Simulation summary

## AgAlI$_{4}$ in No. 112
r²SCAN+rVV10 results
B$_{0}$: 13 GPa

## Fe7Rh2Al in P4/mmm
GGA-PBEsol results
B$_{0}$: 196 GPa

## MgBe$_{2}$Te$_{3}$ in No. 36
r²SCAN+rVV10 results
B$_{0}$: 52 GPa

## Sn$_{7}$Nb$_{12}$O$_{44}$ in No. 2
r²SCAN results
B$_{0}$: 137 GPa

## Li$_{3}$PtCu$_{5}$Sn$_{3}$ in No. 36
r²SCAN results
B$_{0}$: 92 GPa

## SrMg$_{2}$Si$_{2}$ in No. 139
r²SCAN results
B$_{0}$: 56 GPa

## LiTcP in P4/nmm
GGA-PBEsol results
B$_{0}$: 89 GPa

## Ni$_{2}$CuGe$_{3}$ in No. 65
r²SCAN results
B$_{0}$: 133 GPa

## Pt$_{3}$In$_{5}$ in No. 166
r²SCAN results
B$_{0}$: 116 GPa

## Fe$_{8}$Ga in No. 148
r²SCAN results
B$_{0}$: 166 GPa

## ZnMo$_{2}$O$_{4}$ in No. 12
r²SCAN+U results
B$_{0}$: 105 GPa

## CdZn$_{4}$Te$_{5}$ in No. 156
r²SCAN+rVV10 results
B$_{0}$: 49 GPa

## Ca5Au2Pb4 in Pbam
r²SCAN results
B$_{0}$: 44 GPa

## InSi$_{24}$Sb$_{8}$ in No. 164
r²SCAN results
B$_{0}$: 30 GPa

## CrMoN$_{2}$ in No. 194
r²SCAN results
B$_{0}$: 288 GPa

## RhPb in P6/mmm
r²SCAN+rVV10 results
B$_{0}$: 132 GPa

## Pd$_{3}$Cu$_{2}$Au$_{4}$Sn in No. 47
r²SCAN+rVV10 results
B$_{0}$: 170 GPa

## Ta$_{3}$Pd$_{5}$Te$_{2}$ in No. 38
r²SCAN results
B$_{0}$: 51 GPa

## Cs$_{3}$Sc$_{8}$Zr$_{3}$Se$_{16}$ in No. 160
GGA-PBEsol results
B$_{0}$: 54 GPa

## CrVO$_{5}$ in No. 11
r²SCAN+U+rVV10 results
B$_{0}$: 87 GPa

## ThZnAsN in No. 166
r²SCAN results
B$_{0}$: 107 GPa

## Ru3Al2 in I4/mmm
r²SCAN results
B$_{0}$: 240 GPa

## Ba$_{3}$Sc$_{2}$Cu$_{6}$In$_{2}$O$_{5}$ in No. 25
GGA-PBEsol results
B$_{0}$: 78 GPa

## Sc2Zr10Ga4C7I in R-3m
r²SCAN results
B$_{0}$: 134 GPa

## MnZn7In15Sn8BiSb32 in P1
r²SCAN+rVV10 results
B$_{0}$: 47 GPa

## Pd$_{2}$Ag$_{4}$Sn in No. 65
r²SCAN+rVV10 results
B$_{0}$: 128 GPa

## ZrVSi in No. 62
r²SCAN results
B$_{0}$: 146 GPa

## LiMg$_{2}$Al$_{2}$PTe$_{4}$ in No. 5
r²SCAN results
B$_{0}$: 42 GPa

## MoO$_{3}$ in No. 197
r²SCAN+U results
B$_{0}$: 42 GPa

## β-V$_{2}$O(PO$_{4}$) in No. 141
r²SCAN results
B$_{0}$: 178 GPa

## ZnP$_{2}$I in No. 14
r²SCAN results
B$_{0}$: 20 GPa

## monoclinic Ga$_{2}$Se$_{3}$
r²SCAN+rVV10 results
B$_{0}$: 38 GPa
measured: bulk modulus 51 GPa (powder, high-pressure X-ray diffraction)